First-principles data

| formula | symmetry | case | expt. | theory | remark | result |
|---|---|---|---|---|---|---|
| (11-20) Hg2SSe surface | P3m1 | film thickness 6.4 Å | - | DFT (LDA) | - | electron affinity (EA) 4.71 eV |
| TaWN2 | P-6m2 | (11-20) surface, 4.4 Å film | - | DFT-PBE | - | average nearest-neighbour interatomic distance 2.106 Å; film thickness measured between the outermost atomic centers 2.772 Å; minimum atomic pair distance r_min 2.067 Å |
| In2SeS | R3m | sheet, 1-layer slab | - | WC | - | calculated band gap Eg 1.70 eV |
| NiCoFe | P2/m | - | - | MACE-MPA-0 (machine-learned potential) | - | formation enthalpy 0.02 eV per atom |
| Re2Hf | P63/mmc | - | - | DFT-PBEsol | - | formation enthalpy -0.39 eV per atom |
| beta-GaSe | P63/mmc | - | smallest direct gap 1.97 eV (powder, diffuse reflectance) | DFT (LDA) | - | calculated minimum vertical band gap 0.611 eV |
| SnPbS2 | P21/m | sheet, 3 monolayers | - | DFT-HSE06 | doubtful | E_vac − E_VBM 4.95 eV |
| NaSbSeTe | R3m | - | - | PBE+D3(BJ) | doubtful: it includes the strain energy of another functional's geometry | formation enthalpy -0.56 eV per atom |
| BN | Fmm2 | sheet, 3 layers | BN (hexagonal (layered), P63/mmc): smallest direct gap 6.42 eV (film, 300 K, photocurrent excitation spectroscopy) | non-SCC DFTB+LJ (tight binding) | - | calculated minimum vertical band gap 3.798 eV |
| FeI2 | P-3m1 | neutral H interstitial, 27-atom cell | - | rVV10 | - | maximum host-atom displacement Δr_max 0.334 Å |
| (10-10) Co2Pd surface | P63/mmc | film thickness 7.2 Å | - | PET-OMat-S (machine-learned potential) | - | γ_surf 1.91 J/m² |
| SbTaO4 | Pc | - | - | MACE-MPA-0 (machine-learned potential) | - | VRH shear modulus G 45.13 GPa; modulus of elasticity (Hill average) 112.7 GPa; max. Γ phonon freq. (computed cell) 743.2 cm^-1; νH 0.249; isotropic aggregate VP 4.310 km/s; S-wave velocity of the polycrystalline material 2.493 km/s |
| tetragonal BiOBr | - | neutral Br vacancy, 24-site supercell, all Δμ = 0 relative to the elemental phases | - | DFT (LDA) | doubtful: it includes the strain energy of another functional's geometry | energy of formation 3.16 eV |
| ZrSn3Se8 | P-3m1 | I substituting for Se (next to 3 Sn), 4.17% I | - | DFT (LDA) | - | calculated energy separation between the highest filled and lowest empty states 0.000 eV |
| rock salt ZrN | - | - | - | DFT (LDA) | - | density of electronic states g(E) within roughly 0.2 eV on either side of the Fermi level 0.324 states/eV per atom; avg. Fermi velocity vF 10.43 10⁵ m/s |
| RuCoSi2 | - | (001) film, about 9 Å thick, with Ir for the outermost Ru | - | DFT-PBE | - | density of electronic states g(E) within roughly 0.2 eV on either side of the Fermi level 0.574 states/eV per atom |
| (10-10) AlN surface | - | film thickness 10.8 Å | - | PET-MAD-S 1.6 (machine-learned potential) | - | γ_surf 2.37 J/m² |
| InGaN2 | P3m1 | (11-20) surface, 8.4 Å film | - | PBE+D4 | - | electron affinity (EA) 4.62 eV |
| (110) Cu4NbTi surface | Amm2 | film thickness 3.8 Å | - | WC | - | density of electronic states g(E) within roughly 0.2 eV on either side of the Fermi level 0.879 states/eV per atom |
| PbSn2Ge3Se6 | - | sheet | - | DFT-PBE | doubtful | electron affinity (EA) 4.03 eV |
| TaTe2 | P63mc | sheet, 1-layer slab | - | DFT (LDA) | - | work function Φ 5.14 eV |
| L12 Pd3Pt | Pm-3m | neutral Pt-on-Pd antisite, 32-atom cell | - | DFT-PBEsol | - | density of electronic states g(E) within roughly 0.4 eV on either side of the Fermi level 1.554 states/eV per atom |
| TaVC2 | - | (11-20) film, approx. thickness: 9 Å, orientation: {110} (parent cubic basis), substitution: W for outermost V | - | DFT-PBE | - | density of electronic states g(E) within roughly 0.2 eV on either side of the Fermi level 0.449 states/eV per atom |
| Si2GeO6 | C222 | - | - | MACE-MPA-0+D3(BJ) (machine-learned potential) | - | formation enthalpy -2.57 eV per atom |
| NbCs2F6 | P-3m1 | neutral Cs interstitial, 27-site supercell, all Δμ = 0 relative to the elemental phases | - | DFT-PBE | doubtful | energy of formation 2.09 eV |
| Cd4Se3S | P-43m | - | - | PBE+D4 | - | hole effective mass (harmonic mean over directions) 0.175 m_e; VRH shear modulus G 14.01 GPa; modulus of elasticity (Hill average) 38.50 GPa; E_mix (ref. CdSe and CdS, both F-43m) 4.157 meV/atom; νH 0.374; isotropic aggregate VP 3.625 km/s |
| NbSiC2 | P3m1 | - | - | DFT-PBEsol | - | density of electronic states g(E) within roughly 0.4 eV on either side of the Fermi level 0.364 states/eV per atom |
| Nb2TaCN2 | Immm | - | - | DFT (LDA) | - | bulk elastic modulus 344 GPa |
| (11-20) CuPt-ordered In2SbAs surface | - | film thickness 4.4 Å | - | DFT-PBEsol | - | γ_surf 0.39 J/m² |
| Ti3TaN4 | P-3m1 | neutral Ta-on-Ti antisite defect (site 2 of 2), supercell size: 32 atoms | - | DFT-PBE | - | average nearest-neighbor outward relaxation at the defect site 0.024 Å; maximum host-atom displacement Δr_max 0.050 Å |
| (001) SnSi3 surface | Cmcm | 6.0 Å film with H-terminated surfaces | - | DFT (LDA) | - | E_vac − E_VBM 4.91 eV |
| (110) orthorhombic SnS surface | Pnma | film thickness 9.5 Å | - | DFT-PBE | - | γ_surf 0.35 J/m² |